First-principles data

According to DFT-HSE06, InFeAc2O6 (space group C2/m, monoclinic) has a calculated Eg (direct) of 3.45 eV and a calculated band gap in the presence of spin-orbit coupling of 3.44 eV. According to DFT-r2SCAN, Rb3Sr2PuO6 (space group C2/m) has a calculated Eg (direct) of 1.36 eV. According to DFT-HSE06, WCoCa2O6 (space group P2_1/c, monoclinic) has a calculated Eg (direct) of 3.67 eV and a calculated band gap in the presence of spin-orbit coupling of 3.50 eV. According to DFT-HSE06, Co2GeF8 (space group P-1, triclinic) has a calculated Eg (direct) of 5.02 eV. As measured, WTe2 (1T') has a band gap of 0.06 eV (monolayer, film, epitaxial, approximate, spin-orbit gap, STS and ARPES). At the r2SCAN+rVV10 level, tungsten ditelluride (WTe2) (space group P-6m2, hexagonal) shows a calculated Eg (direct) of 1.15 eV and a calculated band gap in the presence of spin-orbit coupling of 0.76 eV. According to DFT-HSE06, CsMnN3O6 (space group R3, rhombohedral) has a calculated Eg (direct) of 4.13 eV. According to DFT-HSE06, WRb2Cl6 (space group C2/m, monoclinic) has a calculated Eg (direct) of 1.46 eV. At the DFT-HSE06 level, double perovskite IrGdSr2O6 shows a calculated Eg (direct) of 1.19 eV. According to DFT-HSE06, InV4Se8 (space group R-3m) has a calculated Eg (direct) of 0.31 eV. At the DFT-HSE06 level, BiCuTe2 (space group Pnma) shows a calculated Eg (direct) of 1.09 eV, a calculated band gap in the presence of spin-orbit coupling of 0.42 eV and a calculated Eg^dir (with SOC) of 0.53 eV. According to DFT-HSE06, Cu6La4CaS10 (space group P-1, triclinic) has a calculated Eg (direct) of 2.70 eV and a calculated band gap in the presence of spin-orbit coupling of 2.45 eV. At the r2SCAN+U level, PuMgNaCl6 (space group P-31c, trigonal) shows a calculated Eg (direct) of 2.02 eV and a calculated band gap in the presence of spin-orbit coupling of 1.89 eV. At the DFT-HSE06 level, C3H7N2O4PS (space group P2_1/c, monoclinic) shows a calculated Eg (direct) of 4.76 eV and a calculated band gap in the presence of spin-orbit coupling of 4.76 eV. At the DFT-HSE06 level, Sr2Ba2P2O (space group I4/mmm, tetragonal) shows a calculated Eg (direct) of 1.24 eV and a calculated band gap in the presence of spin-orbit coupling of 1.20 eV. According to DFT-HSE06, WMg2Na3O6 (space group C2/m, monoclinic) has a calculated Eg (direct) of 1.86 eV. According to r2SCAN+rVV10, Tl3LiBr4 (space group Pmn2_1, orthorhombic) has a calculated Eg (direct) of 3.02 eV and a calculated band gap in the presence of spin-orbit coupling of 2.63 eV. According to r2SCAN+rVV10, C21H15BiO6 (space group R3, rhombohedral) has a calculated Eg (direct) of 3.65 eV and a calculated band gap in the presence of spin-orbit coupling of 3.56 eV. At the DFT-r2SCAN level, Hf2Li6O7 (space group C2/c, monoclinic) shows a calculated Eg (direct) of 4.83 eV and a calculated band gap in the presence of spin-orbit coupling of 4.81 eV. At the DFT-HSE06 level, TlCoAsCl6 (space group P312) shows a calculated Eg (direct) of 3.62 eV and a calculated band gap in the presence of spin-orbit coupling of 3.31 eV. According to DFT-HSE06, AmLiRbO3 (space group Cmcm, orthorhombic) has a calculated Eg (direct) of 1.91 eV. According to DFT-HSE06, MnNa2Cl6 (space group R-3, rhombohedral) has a calculated Eg (direct) of 2.28 eV. At the DFT-HSE06 level, Cs2GeTe3O12 (space group R-3m, rhombohedral) shows a calculated Eg (direct) of 2.65 eV, a calculated band gap in the presence of spin-orbit coupling of 2.37 eV and a calculated Eg^dir (with SOC) of 2.66 eV. According to DFT-HSE06, MnCa4O5 (space group I4/m, tetragonal) has a calculated Eg (direct) of 4.44 eV. At the DFT-HSE06 level, sodium iron trifluoride (NaFeF3) (space group Cmcm, orthorhombic) shows a calculated Eg (direct) of 4.08 eV. At the DFT-HSE06 level, C11H13N3O3 (space group P-1, triclinic) shows a calculated Eg (direct) of 5.01 eV and a calculated band gap in the presence of spin-orbit coupling of 5.01 eV. At the r2SCAN+U level, PuLi8O6 (space group R-3, rhombohedral) shows a calculated Eg (direct) of 1.98 eV and a calculated band gap in the presence of spin-orbit coupling of 1.88 eV. According to r2SCAN+U+rVV10, RbLiCuBr4 (space group P-1) has a calculated Eg (direct) of 0.99 eV. According to DFT-HSE06, Ta2EuBa3O9 (space group P-3m1, trigonal) has a calculated Eg (direct) of 0.83 eV. At the DFT-HSE06 level, vanadium oxytrifluoride (VOF3) (space group Cmc2_1, orthorhombic) shows a calculated Eg (direct) of 4.97 eV and a calculated band gap in the presence of spin-orbit coupling of 4.95 eV. Experimentally, CuLaSrS3 (alloy, Pnma) has a band gap of 1.86 eV (diffuse reflectance). At the DFT-HSE06 level, CuLaSrS3 (space group Pnma, orthorhombic) shows a calculated Eg (direct) of 1.97 eV and a calculated band gap in the presence of spin-orbit coupling of 1.97 eV. According to DFT-HSE06, MgBr2·9H2O (space group C2/c, monoclinic) has a calculated Eg (direct) of 5.85 eV and a calculated band gap in the presence of spin-orbit coupling of 5.76 eV. At the DFT-HSE06 level, CdCaI4 (space group C2/m, monoclinic) shows a calculated Eg (direct) of 3.32 eV, a calculated band gap in the presence of spin-orbit coupling of 2.99 eV and a calculated Eg^dir (with SOC) of 2.99 eV.